DFT results

PbF2 (plumbous fluoride) (P4/nmm, tetragonal), compare: structure; DFT (PBEsol); volume in PBEsol: 15.41 Å³ per atom; formation energy in PBEsol: -2.292 eV per atom; vs experiment: PbF2 (Fm-3m): volume 18.02 Å³/atom (diffraction); PbF2 (phase not stated): formation enthalpy -677 kJ/mol, or -2.34 eV/atom (298 K)
LiCo(CO3)2 (P-31c, trigonal); PBEsol, quasi-harmonic to first order; mean linear thermal expansion at 300 K by PBEsol: 17.9 10⁻⁶/K; mean Grüneisen parameter at 300 K by PBEsol: 1.41; thermal expansion along a at 300 K by PBEsol: 9.9 10⁻⁶/K; thermal expansion along b at 300 K by PBEsol: 9.9 10⁻⁶/K; thermal expansion along c at 300 K by PBEsol: 33.9 10⁻⁶/K
Hg3Se2S (C2, monoclinic); HSE06+D3; formation energy: -0.27 eV/atom
CaEuO2 (R-3m, rhombohedral); DFT (PBE); density: 6.10 g/cm³; energy above competing phases: 35 meV/atom; cohesive energy: 5.36 eV/atom; states at Fermi level: 0.41 per eV per atom
K2Ag4Se3 (C2/m, monoclinic); r²SCAN+rVV10; density: 5.65 g/cm³; energy above competing phases: -13 meV/atom; cohesive energy: 3.13 eV/atom
NiAs-type MoN (P63/mmc); DFT (PBE); net magnetic moment: 0.00 μB/atom
Si2B2O7 (C2, monoclinic); DFT (r2SCAN); formation energy: -2.76 eV/atom
MnTe2 (I41/amd); DFT (r2SCAN); volume: 28.2 Å³/atom; vs experiment: MnTe2 (Pa-3): volume 27.89 Å³/atom (diffraction)
Ba5Co5O14 (P-3m1); r²SCAN+U; volume: 13.8 Å³/atom
CaFe3O6 (R-3, rhombohedral); r²SCAN+U; formation energy: -1.86 eV/atom
Rb2IrF6 (P-3m1); DFT (r2SCAN); formation energy: -2.44 eV/atom
MgPtAl2 (Cmcm, orthorhombic); DFT (r2SCAN); formation energy: -0.77 eV/atom